Q: What does r²SCAN give for Cr₂Se₄Ti (C2/m)?
A: The magnetic moment is 1.14 Bohr magnetons per atom.

Q: What does HSE give for zinc-blende AlAs (F-43m)?
A: The calculated minimum direct band gap is 2.87 eV and the calculated band gap with SOC is 1.99 eV.
In experiments on it, the smallest direct gap is 3.02 eV (zincblende, 300 K, earlier measurement quoted from literature) and the band gap is 2.2 eV (zinc blende, 300 K).

Q: What does r²SCAN give for Y2NiGe (P21/m)?
A: The G is 45 GPa and the Young's modulus E is 113 GPa.

Q: What does HSEsol give for Ag₁₆Be₈Si₇SnTe₃₂ (I4̄)?
A: The calculated band gap with SOC is 1.35 eV, the mass density is 5.88 g/cm3 and the energy above the lowest-energy combination of other phases is -1 meV per atom.

Q: What does r2SCAN+rVV10 give for orthorhombic Cl₃KMg?
A: The G is 16 GPa and the Young's modulus E is 41 GPa.

Q: What does r²SCAN give for the PPd₆(021) surface (P2₁/c)?
A: The surface energy γ is 1.51 J/m2.

Q: What does r2SCAN+rVV10 give for the Bi₂Pb₂S₅(100) surface (Pnma)?
A: The surface energy γ is 0.32 J/m2.

Q: What does r2SCAN+rVV10 give for Ca₃GaLa₃Si₂ (P6̄2m)?
A: The magnetic moment is 0.22 Bohr magnetons per atom.